DFT results

Calculations on EuGaSi [P-6m2] with r²SCAN yield a cell volume per atom of 22.1 A^3/atom.
With r²SCAN, we obtain for cubic hafnium nitride (Hf7N8) [Fm-3m, #225] a cell volume per atom of 12.2 A^3/atom.
Calculations on hexagonal zirconium aluminum carbide (Zr2Al3C4) [P63/mmc, #194] with GGA-PBEsol yield a cell volume per atom of 11.8 A^3/atom.
Calculations on cubic Mg16TeS15 [I-43m, #217] with r2SCANh yield a cell volume per atom of 23.2 A^3/atom.
Calculations on trigonal platinum tin selenide (Pt2SnSe3) [P-3m1, #164] with r2SCAN+rVV10 yield a cell volume per atom of 21.1 A^3/atom.
Calculations on monoclinic PtSi7O16 [C2, #5] with r²SCAN yield a cell volume per atom of 15.1 A^3/atom.
Calculations on La3HfO [Pm-3m] with r2SCAN+rVV10 yield a cell volume per atom of 25.8 A^3/atom.
With r²SCAN, we obtain for rhombohedral Pd-Ag compound Pd3Ag2 [R-3m, #166] a cell volume per atom of 15.8 A^3/atom.
With r2SCAN+rVV10, we obtain for tetragonal strontium tin phosphide (SrSnP) [P4/nmm, #129] a cell volume per atom of 28.3 A^3/atom.
With r²SCAN, we obtain for orthorhombic K-Au-Sn compound KAu4Sn6 [Fddd, #70] a cell volume per atom of 24.7 A^3/atom. Experimentally, it has a volume of 23.98 Å³/atom (293 K, diffraction).
Calculations on tetragonal Al3CuAs2Se2 [P-4m2, #115] with r2SCANh yield a cell volume per atom of 22.2 A^3/atom.
With r²SCAN, we obtain for BiMnO(AsO4) [P-1] a cell volume per atom of 13.8 A^3/atom.